## NbAu2 (Fd-3m)
revTPSS results
density of states within about 0.2 eV of the Fermi level: 1.736 states/eV per atom

## tantalum hemicarbide (Ta2C) (Pnma)
r²SCAN results
volume: 13.8 Å³ per atom
experiment: Ta2C (P-3m1): volume = 13.77 Å³/atom (293 K, diffraction)

## CsRbLi2Br4 (Imm2), +3.6% shear strain between [100] and [010]
PET-OMAD-S (machine-learned potential) results
energy relative to the unstrained cell: 0.687 meV/atom
shear stress: 0.187 GPa

## Hg1 In4 P4 Te1 (R3m)
EV93 results
remark: doubtful: the gap is so narrow that the bands may be crossed or inverted
calculated smallest direct gap: 0.135 eV

## Co1 H6 Na1 Sr1 (F-43m)
MACE-MPA-0 (machine-learned potential) results
shear modulus (Hill average): 22.86 GPa
Young's modulus (Hill average): 58.33 GPa
elastic constant C11: 70.33 GPa
elastic constant C12: 29.87 GPa
elastic constant C44: 24.81 GPa
Poisson's ratio (Hill average): 0.276

## YZn2Ga2 (I4/mmm)
r²SCAN results
lattice constant a: 4.077 Å
lattice constant c: 10.80 Å
density: 6.645 g/cm³
mean distance to the nearest neighbour: 2.587 Å

## Cd1 Pb1 Se2 (P4/mmm)
M06-SX results
calculated band gap: 0.00 eV

## Mn3 Nb1 Ti2 (P4/mmm), [001] axis strained uniaxially by -1.5%
r²SCAN results
energy relative to the unstrained cell: 3.146 meV/atom
uniaxial stress, positive in tension: -4.886 GPa

## Al3 Ga2 In1 Sb6 (R3)
PET-MAD-S 1.6+D3(BJ) (machine-learned potential) results
shear modulus (Hill average): 26.82 GPa
Young's modulus (Hill average): 68.36 GPa
elastic constant C11: 89.92 GPa
elastic constant C12: 36.30 GPa
elastic constant C13: 24.38 GPa
elastic constant C33: 104.5 GPa

## Co1 Si1 V1 (Pnma), (010) biaxial strain, ε = +2%
r²SCAN results
remark: doubtful
energy relative to the unstrained cell: 9.109 meV/atom

## rock-salt mercury selenide
GGA-PBEsol results
energy of formation: -0.12 eV per atom
experiment: HgSe (F-43m): formation enthalpy = -0.225 eV/atom (298 K)

## Au4Ga3Pb3 (P3m1)
PET-OMAD-S (machine-learned potential) results
shear modulus (Hill average): 12.81 GPa
Young's modulus (Hill average): 36.24 GPa
elastic constant C11: 85.66 GPa
elastic constant C12: 63.26 GPa
elastic constant C13: 61.28 GPa
elastic constant C33: 94.15 GPa

## C3 Ti3 V1 (Cmcm)
MACE-MPA-0 (machine-learned potential) results
energy of formation: -0.77 eV per atom

## cobalt monoboride (CoB) (Pnma)
LDA results
density of states within about 0.2 eV of the Fermi level: 0.186 states/eV per atom

## Ga1 Mn1 Pd1 Rh1 (F-43m)
revTPSS results
net moment: 1.12 μB per atom

## As3 Ga3 In1 Sb1 (P1), at the lattice parameters of InAl3SbAs3
GGA-PBEsol results
bulk modulus: 58 GPa

## C2 N2 Se1 (Cmce), external pressure of 6 GPa
HSE06+D3(BJ) results
volume: 15.6 Å³ per atom
experiment: C2 N2 Se1 (Pbca) at ambient pressure: volume = 20.38 Å³/atom (diffraction)

## pyrite-type GeN2 (Pa-3), -3% uniaxial strain along [111]
TASK results
calculated band gap: 3.71 eV

## NiCu4 (P42/m), at 12 GPa
optB88-vdW results
density of states within about 0.4 eV of the Fermi level: 0.457 states/eV per atom

## C1 Ca2 (Fm-3m)
r²SCAN results
Poisson's ratio (Hill average): 0.261
longitudinal speed of sound in a polycrystal: 6.380 km/s
transverse speed of sound in a polycrystal: 3.628 km/s
elastic Debye temperature: 438.3 K

## NiPt (Amm2)
r²SCAN results
net moment: 0.61 μB per atom
experiment: Ni0.5Pt0.5 (alloy, Fm-3m): saturation moment per atom = 0.22 μB (average moment per atom)

## Co3 Mo1 Si5 (I-4m2)
r2SCAN+rVV10 results
density of states within about 0.2 eV of the Fermi level: 0.289 states/eV per atom

## zinc-blende indium antimonide, (110) biaxial strain, ε = -0.8%
GGA-PBEsol results
energy relative to the unstrained cell: 1.501 meV/atom
mean in-plane stress, positive in tension: -0.669 GPa

## As1 C1 Hf2 (P6_3/mmc)
vdW-DF-cx results
volume: 15.6 Å³ per atom